Calculated properties

Q: What does vdW-DF-cx give for Hf$_4$Pt$_4$AlInSb$_2$ (space group I$\bar{4}$)?
A: The atomic volume is 20.9 Å³ per atom.

Task: estimate the DFT (PBEsol) result for LiRhS$_2$ (space group P$\bar{3}$m1).
Answer: atomic volume 15.5 Å³ per atom

Task: estimate the MACE-MPA-0 (machine-learned potential) result for ScPdGa (space group Pnma).
Answer: atomic volume 17.6 Å³ per atom

Task: estimate the rev-vdW-DF2 result for HfZrWTiTe$_8$ (space group C2).
Answer: atomic volume 27.4 Å³ per atom

Q: What does PET-OMat-S+D3(BJ) (machine-learned potential) give for Sc$_2$AlN$_3$ (space group I4/mmm)?
A: The atomic volume is 10.4 Å³ per atom.

Task: estimate the BLYP result for Ca$_3$La$_4$ (space group I4/mmm).
Answer: atomic volume 41.0 Å³ per atom

Q: What does PBEsol+D3(BJ) give for MgAg$_2$I$_4$ (space group I$\bar{4}$2m)?
A: The atomic volume is 33.5 Å³ per atom.

Q: What does rigid-ion Morse (force field) give for GeO$_2$ (space group Ibam)?
A: The atomic volume is 14.9 Å³ per atom.
In experiments on GeO2 (P42/mnm), the volume is 9.26 Å³/atom (diffraction).

Q: What does rVV10 give for SnGeBi$_4$Te$_8$ (space group P2/m)?
A: The atomic volume is 34.8 Å³ per atom.

Q: What does PET-MAD-S 1.6 (machine-learned potential) give for Hf$_4$RuRh$_3$ (space group I4/mmm)?
A: The atomic volume is 17.2 Å³ per atom.

Q: What does r2SCAN meta-GGA give for MnAuAg (space group I4mm)?
A: The atomic volume is 16.7 Å³ per atom.

Task: estimate the rev-vdW-DF2 result for GaSe (space group Amm2).
Answer: atomic volume 24.9 Å³ per atom
In experiments on GaSe (P63/mmc), the volume is 24.13 Å³/atom (diffraction).

Q: What does DFT (PBEsol) give for Cd$_2$HgTe$_3$ (space group Pmn2$_1$)?
A: The atomic volume is 34.3 Å³ per atom.

Q: What does HSE06 hybrid DFT give for ZnGeTe (space group P3m1)?
A: The atomic volume is 23.0 Å³ per atom.

Task: estimate the SevenNet-0+D3(BJ) (machine-learned potential) result for Y$_4$Si$_3$GeO$_{14}$ (space group P2$_1$).
Answer: atomic volume 12.5 Å³ per atom

Task: estimate the DFT (PBEsol) result for cubic Ca2Sn (space group Fm-3m).
Answer: atomic volume 34.7 Å³ per atom

Task: estimate the GAM result for HgZn$_4$STe$_4$ (space group I$\bar{4}$).
Answer: atomic volume 30.3 Å³ per atom

Q: What does r²SCAN+D3(BJ) give for N$_2$S$_3$Cl$_2$ (space group P2$_1$)?
A: The atomic volume is 21.2 Å³ per atom.

Q: What does PET-OMat-S (machine-learned potential) give for Fe13SnGe2 (space group P4/mmm)?
A: The atomic volume is 12.2 Å³ per atom.

Q: What does r2SCAN meta-GGA give for ZnInPS (space group Cm)?
A: The atomic volume is 22.9 Å³ per atom.

Task: estimate the MS-B86bl result for L12 DyAl$_3$.
Answer: atomic volume 19.2 Å³ per atom

Q: What does PET-OMAD-S (machine-learned potential) give for In$_2$GaTe$_2$Se (space group Imm2)?
A: The atomic volume is 26.0 Å³ per atom.

Task: estimate the GFN1-xTB (tight binding) result for Pb8SeSTe6 (space group P-1).
Answer: atomic volume 28.5 Å³ per atom

Task: estimate the DFT (PBEsol) result for Mg$_2$Cd$_2$S$_3$Se (space group P4/mmm).
Answer: atomic volume 19.4 Å³ per atom